Compound; Symmetry; Case; Theory; Remark; Result; lab value
Mn3NiAs; P4/mmm; -; PBE; "not the ground state; doubtful: it includes the strain energy of another functional's geometry"; enthalpy of formation 0.67 eV per atom; -
BiNiO3; R3c; +0.8% (0001) biaxial strain; PBEsol; -; average volume per atom 11.2 Å^3/atom; -
TiVSi; R3m; -; LDA; -; average DOS within approximately ±0.4 eV of the Fermi level 0.959 states/eV per atom; -
Mg2GeO4; P-3m1; -; r²SCAN; -; lowest optical phonon frequency at Γ (imaginary shown as negative) 128.1 1/cm; -
CeRu2Si2; I4/mmm; -0.5% (001) biaxial strain; RPBE; doubtful; average DOS within approximately ±0.2 eV of the Fermi level 1.131 states/eV per atom; -
Sr2ScNbO6; P4/mmm; -; SevenNet-0 (machine-learned potential); -; "c44 58.18 GPa; isotropic Poisson ratio (VRH) 0.274; aggregate compressional wave velocity VP 7.100 km/s; S-wave velocity of the polycrystalline material 3.959 km/s; Debye temperature derived from elastic moduli 547.4 K"; -
InGaO3; R3c; +4.5% uniaxial strain along [0001]; HSE06@PBE; -; calculated Eg^dir 3.111 eV; unstrained InGaO3 (β-Ga2O3 type, C2/m): band gap 3.3 eV (approximate)
In3GaSbP3; R3m; (0001) in-plane biaxial strain of -1.5%, no out-of-plane cell relaxation; PBE; -; "strain energy 5.113 meV per atom; average in-plane stress (tensile positive) -2.072 GPa"; -
Ca3Sn2O7; Cmcm; -; PBEsol; -; enthalpy of formation -2.45 eV per atom; -
TiTaNbAl9; Fmm2; +4.5% shear, axes [001] and [010]; SevenNet-0 (machine-learned potential); -; "strain energy 2.573 meV per atom; tangential stress 1.196 GPa"; -
InCu3O2; Cmme; -; r²SCAN+D4; -; enthalpy of formation -0.48 eV per atom; -
Ca2TiSnO6; I4/m; -; LDA; -; average volume per atom 11.5 Å^3/atom; -
LiCuO; I4/mmm; +3.38% shear strain between [110] and [001]; PBE; -; "harmonic mean of the directional hole effective masses 3.164 m0; strain energy 0.985 meV per atom; tangential stress 0.794 GPa"; -
ZrAgZnC2; I-4m2; (001) in-plane biaxial strain of -2.4%, no out-of-plane cell relaxation; PET-OMAD-S (machine-learned potential); -; "strain energy 16.97 meV per atom; average in-plane stress (tensile positive) -6.550 GPa"; -
RuFe3C4; R3; -; TPSS; doubtful: it includes the strain energy of another functional's geometry; enthalpy of formation 0.55 eV per atom; -
Mo2SSe2Te; P3m1; -1.5% (0001) biaxial strain; GW (G0W0 from PBE); doubtful; calculated Eg^dir 1.280 eV; -
Ru3Pd2Ge2Si3; Cmmm; at 4.5 GPa; r²SCAN+D3(BJ); -; average DOS within approximately ±0.2 eV of the Fermi level 0.266 states/eV per atom; -
Ag; Fm-3m; -; PBEsol; -; "c44 53.03 GPa; isotropic Poisson ratio (VRH) 0.368; aggregate compressional wave velocity VP 3.931 km/s; S-wave velocity of the polycrystalline material 1.796 km/s; Debye temperature derived from elastic moduli 236.0 K"; C44 46.5 GPa (single crystal, 300 K), Poisson's ratio 0.37 (fcc, 298 K), longitudinal speed of sound 3.7 km/s, transverse speed of sound 1.59 km/s (polycrystal, 293 K), Debye temperature 215 K (fcc, 298 K)
Bi3SbTe6; -; isolated sheet, -3% in-plane biaxial strain; PBEsol; -; average electron effective mass 0.10 m0; -
CrVSe4; Cmmm; at p = 5 GPa; LDA; -; average volume per atom 18.0 Å^3/atom; -
In2AlN3; Immm; on the lattice of Sc2AlN3; LDA; -; harmonic mean of the directional hole effective masses 0.517 m0; -
rutile TiO2; P4_2/mnm; -1% (001) biaxial strain; HSEsol; -; calculated VBM–CBM gap 3.28 eV; unstrained TiO2 (rutile, P42/mnm): band gap 3.0 eV (direct)
LiLaP2O7; I-4m2; -; PW91; doubtful; average DOS within approximately ±0.4 eV of the Fermi level 0.067 states/eV per atom; -
RuNiGe4; R-3m; +2% biaxial strain in the (10-10) plane; PET-OMAD-S (machine-learned potential); -; average volume per atom 16.0 Å^3/atom; -
Mn3Se2; P4mm; -; PET-OMat-S (machine-learned potential); -; enthalpy of formation -0.17 eV per atom; -
Ga2PSb; Pmm2; -; HSE06@PBE; -; calculated VBM–CBM gap 0.85 eV; -
HfSSe; Cm; -; PET-OMat-S (machine-learned potential); -; enthalpy of formation -1.45 eV per atom; -
Li2SrSnS4; I-42m; +2.4% uniaxial strain along [100]; PBE; -; average volume per atom 22.9 Å^3/atom; unstrained Li2SrSnS4 (I-42m): volume 21.94 Å³/atom (296 K, diffraction)
HfNbTi2O8; Cmm2; +4.5% shear, axes [100] and [001]; WC; -; largest single-site spin moment (m_max) 0.212 μ_B; -
Ga4Al2N3As3; P3m1; -2% (0001) biaxial strain; r²SCAN; -; "cell parameter a 3.527 Å; lattice constant c 17.74 Å; ρ_calc 5.212 g/cm^3; average nearest-neighbor distance 2.090 Å; smallest first-neighbour distance of gallium 1.947 Å; longest Ga bond length in the first coordination shell 2.404 Å"; -
RbYOTe; Pmm2; -0.75% (001) biaxial strain; PET-OMat-S+D3(BJ) (machine-learned potential); -; lowest optical phonon frequency at Γ (imaginary shown as negative) 50.70 1/cm; -
Al3As2Sb; I-4m2; -; LDA; -; "harmonic mean of the directional hole effective masses 0.219 m0; G_VRH 38.42 GPa; polycrystalline Young's modulus (Hill) 96.82 GPa; c11 126.3 GPa; c12 26.58 GPa"; -